Calculated properties

According to GGA-PBE, a nanosheet of In2AlGaSe2Te2 has a lattice constant a of 4.078 Å, a mean distance to the nearest neighbour of 2.638 Å, a height between the outermost atoms of 5.240 Å, a mean distance from Ga to its 4 nearest neighbours of 2.626 Å and a mean distance from Al to its 4 nearest neighbours of 2.572 Å.

At the GGA-PBEsol level, a substitutional Ti impurity at the Zr site (Ti(Zr)) in HfZrVN3 (space group P3m1) (1/4 substitution) shows a lattice constant a of 3.108 Å, a lattice constant c of 7.455 Å and a mean distance from the doped site to its 6 nearest neighbours of 2.192 Å.

According to r2SCAN meta-GGA, B substituting for C (site 2 of 2) in Hf4C3N (space group R-3m) (1 in 12) has a lattice constant a of 3.267 Å, a lattice constant c of 31.96 Å, a mean distance from the doped site to its 6 nearest neighbours of 2.325 Å and a change in volume per atom of 0.682 %.

At the GGA-PBE level, a substitutional O impurity at the N site (ON) (site 2 of 4) in Sn3N4 (space group P31c) (1/16 substitution) shows a lattice constant a of 9.241 Å, a lattice constant c of 6.682 Å, a mean distance from the doped site to its 3 nearest neighbours of 2.129 Å and a change in volume per atom of 1.347 %.

According to GGA-PBEsol, ZnSiO3 (space group R32) has a lattice constant a of 4.910 Å and a lattice constant c of 12.75 Å.

At the r2SCAN meta-GGA level, ordered InP0.25As0.75 (space group R3m) shows a lattice constant a of 4.284 Å and a lattice constant c of 41.97 Å.

At the GGA-PBEsol level, a substitutional Si impurity at the Ge site (SiGe) (site 5 of 9) in ordered Sn0.1Ge0.9 (space group Cm) (1/27 substitution) shows a lattice constant a of 7.052 Å, a lattice constant b of 4.073 Å, a lattice constant c of 16.81 Å, a mean distance from the doped site to its 4 nearest neighbours of 2.433 Å and a change in volume per atom of -0.470 %.

According to r²SCAN+D3(BJ), a substitutional As impurity at the S site (AsS) in Hf2SSe2Te (space group P3m1) (1/4 substitution) has a lattice constant a of 3.757 Å, a lattice constant c of 12.45 Å, a mean distance from the doped site to its 3 nearest neighbours of 2.631 Å and a change in volume per atom of -1.114 %.

According to GGA-PBEsol, InSc2N3 (space group Immm) has a lattice constant a of 3.215 Å, a lattice constant b of 4.531 Å, a lattice constant c of 9.563 Å, a density of 5.883 g/cm³, a mean distance to the nearest neighbour of 2.221 Å and a shortest distance between two atoms of 2.199 Å.

At the GGA-PBEsol level, ScNbSi4 (space group I4/mmm) shows a lattice constant a of 5.092 Å and a lattice constant c of 7.926 Å.

According to GGA-PBEsol, SiSn (space group Cm) has a lattice constant a of 13.98 Å, a lattice constant b of 4.195 Å, a lattice constant c of 5.998 Å, a density of 4.584 g/cm³, a mean distance to the nearest neighbour of 2.484 Å and a β of the conventional cell of 114.9 °.

At the r2SCAN meta-GGA level, a substitutional Fe impurity at the Cu site (FeCu) in La2CuAl7 (space group P4mm) (1/4 substitution) shows a lattice constant a of 4.316 Å, a lattice constant c of 10.91 Å, a mean distance from the doped site to its 5 nearest neighbours of 2.384 Å and a change in volume per atom of -0.028 %.

As measured, Ag2F (P-3m1) has a = 2.996, c = 5.691 Å (hexagonal, CdI2 type, X-ray powder diffraction) and a density of 8.75 g/cm³ (293 K). According to r2SCAN meta-GGA, silver subfluoride (Ag2F) (space group P-3m1) has a lattice constant a of 2.996 Å, a lattice constant c of 5.723 Å, a density of 8.763 g/cm³, a mean distance to the nearest neighbour of 2.465 Å and a mean distance from F to its 6 nearest neighbours of 2.465 Å.

According to GGA-PBE, Sr2Hf7O16 (space group R-3) has a lattice constant a of 6.403 Å and a lattice constant c of 26.77 Å.

According to GGA-PBE, a substitutional Sn impurity at the Si site (SnSi) in Co2CrSi (space group Fm-3m) (1/8 substitution) has a lattice constant a of 5.682 Å, a mean distance from the doped site to its 8 nearest neighbours of 2.566 Å and a change in volume per atom of 2.539 %.

At the DFT-LDA level, a substitutional Sn impurity at the Zr site (SnZr) in cubic perovskite BaZrO3 (1/8 substitution) shows a lattice constant a of 4.153 Å, a mean distance from the doped site to its 6 nearest neighbours of 2.069 Å and a change in volume per atom of -0.547 %.

At the GGA-PBE level, a substitutional Ti impurity at the Nb site (TiNb) in HfTaNbC3 (space group P3m1) (1/4 substitution) shows a lattice constant a of 3.200 Å, a lattice constant c of 7.835 Å, a mean distance from the doped site to its 6 nearest neighbours of 2.234 Å and a change in volume per atom of -0.650 %.

According to GGA-PBEsol, Re at a substitutional site (ReFe) in α-Fe (1/32 substitution) (remark: doubtful) has a lattice constant a of 2.800 Å, a mean distance from the doped site to its 8 nearest neighbours of 2.454 Å and a change in volume per atom of 1.541 %.

According to GGA-PBEsol, Ge (space group P-3m1) has a lattice constant a of 4.007 Å and a lattice constant c of 6.606 Å.

At the GGA-PBEsol level, O substituting for P in NbP (space group P63/mmc) (5.56% O) shows a lattice constant a of 3.253 Å, a lattice constant c of 6.686 Å, a mean distance from the doped site to its 6 nearest neighbours of 2.479 Å and a change in volume per atom of -1.262 %.

In experiments on LiNbO3 (trigonal 3m, R3c), the density is 4.64 g/cm³ (single crystal). According to GGA-PBE, LiNbO3 (space group C2/m) has a lattice constant a of 5.084 Å, a lattice constant b of 9.750 Å, a lattice constant c of 5.143 Å, a density of 3.910 g/cm³, a mean distance to the nearest neighbour of 1.973 Å and a β of the conventional cell of 99.84 °.

At the GGA-PBE level, CoNiSi2 (space group Pmc2_1) shows a lattice constant a of 3.138 Å, a lattice constant b of 5.822 Å, a lattice constant c of 5.239 Å, a density of 6.032 g/cm³, a mean distance to the nearest neighbour of 2.278 Å and a shortest distance between two atoms of 2.262 Å.

At the r2SCAN meta-GGA level, a substitutional B impurity at the C site (BC) in CsCNS (space group Pnma) (1/8 substitution) shows a lattice constant a of 8.068 Å, a lattice constant b of 6.307 Å, a lattice constant c of 8.418 Å, a mean distance from the doped site to its nearest neighbour of 1.319 Å and a change in volume per atom of 0.251 %.

In experiments on MgB2SnO6 (R-3), a = 4.707, c = 14.93 Å (diffraction). According to r2SCAN meta-GGA, MgB2SnO6 (space group R-3) has a lattice constant a of 4.717 Å and a lattice constant c of 14.91 Å.